Calculated properties

HSE06 run on K2VO(P2O7) in P4bm finished: electronic dielectric constant = 2.51, refractive index = 1.58, optical birefringence = 0.061, sub-gap reflectivity R = 0.051, αel = 14.8 Å³ per formula unit
r²SCAN+U+rVV10 run on FeBAs2O6 in C2/c, at 300 K finished: a-axis lattice thermal conductivity of a single 100 nm grain = 1.4 W/m·K, lattice thermal conductivity along the b axis within a single 100 nm grain = 2.0 W/m·K, intragrain lattice thermal conductivity along c for a grain size of 100 nm = 5.0 W/m·K
r2SCAN run on Mg2ZnF6 in P-3m1 finished: phonon free energy Fph(50 K) = 57 meV atom⁻¹, phonon free energy Fph(100 K) = 55 meV atom⁻¹, phonon free energy Fph(200 K) = 46 meV atom⁻¹, phonon free energy Fph(298 K) = 29 meV atom⁻¹, phonon free energy Fph(600 K) = -62 meV atom⁻¹, phonon free energy Fph(1000 K) = -239 meV atom⁻¹
r2SCAN run on Ca4ZnO5 in I4 finished: electronic dielectric constant = 3.77, ε_ion = 18.0, refractive index = 1.94, optical birefringence = 0.011, sub-gap reflectivity R = 0.103, αel = 14.9 Å³ per formula unit
r²SCAN + spin-orbit coupling run on DyRh3C in Pm-3m (remark: The undoped crystal's own electrons and holes change the coefficient by 10 μV/K or more up to 10²⁰ per cm³ at 300 K, up to 10²⁰ at 600 K and up to 10²¹ at 900 K, and the second set's often at heavier doping and lower temperature too. Those values, of which some even have their sign reversed, hang on the overlap, and on giving electrons and holes the same relaxation time. r2SCAN can close a real gap. In the DFT code and without spin-orbit coupling, HSE06 gives these bands no gap) finished: intrinsic carrier concentration at 300 K = 6.9e+20 cm⁻³, intrinsic carrier concentration at 600 K = 7.2e+20 cm⁻³, intrinsic carrier concentration at 900 K = 8.6e+20 cm⁻³
r2SCAN run on SrMoO4 in P2_1/c finished: one-dimensional rms displacement of Sr atoms at 0 K = 0.044 angstrom, one-dimensional rms displacement of Mo atoms at 0 K = 0.038 angstrom, one-dimensional rms displacement of O atoms at 0 K = 0.068 angstrom
r2SCAN run on Zr3Pd3Sb4 in I-43d finished: one-dimensional rms displacement of Zr atoms at 0 K = 0.040 angstrom, one-dimensional rms displacement of Pd atoms at 0 K = 0.037 angstrom, one-dimensional rms displacement of Sb atoms at 0 K = 0.036 angstrom
r²SCAN+U run on NaMnVO4 in Pnma finished: RMS atomic displacement (V, a axis, 298 K) = 0.072 angstrom, V rms displacement from equilibrium along b, ⟨u_b²⟩^(1/2), at 298 K = 0.088 angstrom, root-mean-square displacement of vanadium along the c axis at 298 K = 0.074 angstrom, RMS atomic displacement (O, a axis, 298 K) = 0.112 angstrom, O rms displacement from equilibrium along b, ⟨u_b²⟩^(1/2), at 298 K = 0.112 angstrom, root-mean-square displacement of oxygen along the c axis at 298 K = 0.104 angstrom
r2SCAN run on MgZrN2 in Pnma, at 600 kelvin finished: frequency at 50% cumulative lattice thermal conductivity = 79 cm^-1, frequency at 90% cumulative lattice thermal conductivity = 181 cm^-1
r²SCAN+rVV10 run on VO(PO4) in P4/n finished: percent change in lattice parameter a per 1% change in volume = 0.12, Δc/c (%) per 1% ΔV/V = 0.76
r2SCAN run on CrSbTe in P2_13, at 300 kelvin finished: median mean free path of heat-carrying phonons = 120 nm, median heat-carrier speed = 2.0 km/s, median phonon lifetime (heat-carrying modes) = 66 ps
r²SCAN + spin-orbit coupling run on ordered Mg0.5Hg0.5SnAs2 in I-4 (remark: The undoped crystal's own electrons and holes change the coefficient by 10 μV/K or more up to 10¹⁸ per cm³ at 300 K, up to 10¹⁹ at 600 K and up to 10²⁰ at 900 K, and the second set's often at heavier doping and lower temperature too. Those values, of which some even have their sign reversed, hang on the gap, and on giving electrons and holes the same relaxation time. r2SCAN usually makes a gap too narrow. HSE06 gives these bands a gap of 0.41 eV) finished: relaxation-time-normalized electrical conductivity of the undoped crystal at 300 K = 0.12 ×10¹⁸ per Ω m s, relaxation-time-normalized electrical conductivity of the undoped crystal at 600 K = 0.64 ×10¹⁸ per Ω m s, relaxation-time-normalized electrical conductivity of the undoped crystal at 900 K = 1.5 ×10¹⁸ per Ω m s
r²SCAN+rVV10 run on RbLiSe in P4/nmm finished: phonon free energy Fph(50 K) = 29 meV atom⁻¹, phonon free energy Fph(100 K) = 24 meV atom⁻¹, phonon free energy Fph(200 K) = 1 meV atom⁻¹, phonon free energy Fph(298 K) = -32 meV atom⁻¹, phonon free energy Fph(600 K) = -178 meV atom⁻¹, phonon free energy Fph(1000 K) = -430 meV atom⁻¹
r2SCAN run on ordered Ba0.75Sr0.25MoO4 in P1 finished: Kurtz–Perry effective second-harmonic generation coefficient dKP = 0.17 pm/V, maximum SHG coefficient d for parallel pump and harmonic polarizations = 0.25 pm/V, Miller's ratio = 0.012 pm/V
r²SCAN and r²SCAN+rVV10 run on Zn2AuGaTe4 in I-42m finished: ordinary index of refraction no (E ⊥ c) = 3.235, refractive index for light polarized along the c axis = 3.189
r²SCAN+rVV10 run on Ag6TeS2 in C2/m (remark: has imaginary modes; without LO-TO splitting) finished: highest optical phonon frequency at Γ = 289 cm^-1
HSE06 + spin-orbit coupling run on LiMgAuSn in F-43m, mobile holes (h⁺) finished: Seebeck coefficient α for a doping density of 1e+18/cm³ at 600 K = -1 uV/K, Seebeck coefficient α for a doping density of 1e+19/cm³ at 600 K = -1 uV/K, Seebeck coefficient α for a doping density of 1e+20/cm³ at 600 K = -1 uV/K, Seebeck coefficient α for a doping density of 1e+21/cm³ at 600 K = 2 uV/K
r²SCAN+rVV10 run on BaSn2O2(OH)2 in P2_1/m finished: averaged Ba self-IFC = 95 N/m, averaged Sn self-IFC = 242 N/m, averaged O self-IFC = 257 N/m, averaged H self-IFC = 255 N/m
r2SCAN run on CaP4O11 in P21/c finished: phonon free energy Fph(50 K) = 99 meV atom⁻¹, phonon free energy Fph(100 K) = 98 meV atom⁻¹, phonon free energy Fph(200 K) = 90 meV atom⁻¹, phonon free energy Fph(298 K) = 75 meV atom⁻¹, phonon free energy Fph(600 K) = 2 meV atom⁻¹, phonon free energy Fph(1000 K) = -145 meV atom⁻¹
r²SCAN+rVV10 run on BaGa2GeSe6 in P1 finished: average phonon frequency of the Ba atoms = 53 cm^-1, average phonon frequency of the Ga atoms = 181 cm^-1, average phonon frequency of the Ge atoms = 207 cm^-1, average phonon frequency of the Se atoms = 143 cm^-1
r²SCAN+U run on quadruple perovskite YCu3Fe4O12 in Im-3 finished: averaged Y self-IFC = 108 N/m, averaged Cu self-IFC = 360 N/m, averaged Fe self-IFC = 243 N/m, averaged O self-IFC = 206 N/m
r2SCAN run on double perovskite Ca2ScNbO6, at 600 kelvin finished: a-axis lattice thermal conductivity of a single 100 nm grain = 2.6 W/m·K, lattice thermal conductivity along the b axis within a single 100 nm grain = 2.5 W/m·K, intragrain lattice thermal conductivity along c for a grain size of 100 nm = 2.6 W/m·K
r2SCAN run on HgWO4 in C2/c (remark: without LO-TO splitting) finished: highest optical phonon frequency at Γ = 939 cm^-1 [experimental value: highest zone-centre phonon = 924 cm⁻¹ (powder, Raman scattering at ambient pressure)]
r2SCAN run on IrO(PO4) in C2/c finished: density of states at the Fermi energy including spin-orbit interaction = 0.25 per eV per atom, spin-orbit-corrected cohesive energy E_coh = 4.94 eV/atom
r2SCAN run on Hf2In5 in P4/mbm finished: SC transition temperature (mu star = 0.10) = 0.00 K, SC transition temperature (mu star = 0.16) = 0.00 K
r2SCAN run on Ca2AlRhO5 in Cmc2_1 finished: square of the largest thickness-shear coupling factor k = 13.7 %, largest effective transverse piezoelectric coefficient of a clamped film = 1.45 C/m², (e31,f²/ε)_max = 15.8 GPa
r2SCAN run on ZnInON in Pca2_1 finished: maximum longitudinal piezoelectric coefficient e33* = 1.37 C/m², largest longitudinal piezoelectric charge coefficient = 12.5 pC/N, maximum shear piezoelectric charge constant = 16.4 pC/N, hydrostatic piezoelectric strain coefficient (magnitude) = 1.1 pC/N, maximum longitudinal piezoelectric voltage coefficient = 84.7 mV m/N, maximum k_t² = 7.1 %
r²SCAN+rVV10 run on Ag2CdSiTe4 in I-42m finished: one-dimensional rms displacement of Ag atoms at 0 K = 0.055 angstrom, one-dimensional rms displacement of Cd atoms at 0 K = 0.050 angstrom, one-dimensional rms displacement of Si atoms at 0 K = 0.052 angstrom, one-dimensional rms displacement of Te atoms at 0 K = 0.043 angstrom
r2SCAN run on ordered Mg0.5Hg0.5S in P-4m2 finished: formation energy per atom = -0.92 eV/atom
HSE06 + spin-orbit coupling run on BiMgVO5 in P2_1/c, mobile holes (h⁺) finished: Seebeck coefficient α for a doping density of 1e+18/cm³ at 300 K = 757 uV/K, Seebeck coefficient α for a doping density of 1e+19/cm³ at 300 K = 559 uV/K, Seebeck coefficient α for a doping density of 1e+20/cm³ at 300 K = 361 uV/K, Seebeck coefficient α for a doping density of 1e+21/cm³ at 300 K = 169 uV/K
r2SCAN run on Ba3PdAl10O20 in C2/m finished: one-dimensional rms displacement of Ba atoms at 0 K = 0.038 angstrom, one-dimensional rms displacement of Pd atoms at 0 K = 0.028 angstrom, one-dimensional rms displacement of Al atoms at 0 K = 0.043 angstrom, one-dimensional rms displacement of O atoms at 0 K = 0.055 angstrom
r2SCAN run on LiNO3 in R-3c finished: root-mean-square displacement of lithium along the c axis at 298 K = 0.146 angstrom, root-mean-square displacement of lithium perpendicular to the c axis at 298 K = 0.127 angstrom, root-mean-square displacement of nitrogen along the c axis at 298 K = 0.096 angstrom, root-mean-square displacement of nitrogen perpendicular to the c axis at 298 K = 0.090 angstrom, root-mean-square displacement of oxygen along the c axis at 298 K = 0.126 angstrom, root-mean-square displacement of oxygen perpendicular to the c axis at 298 K = 0.101 angstrom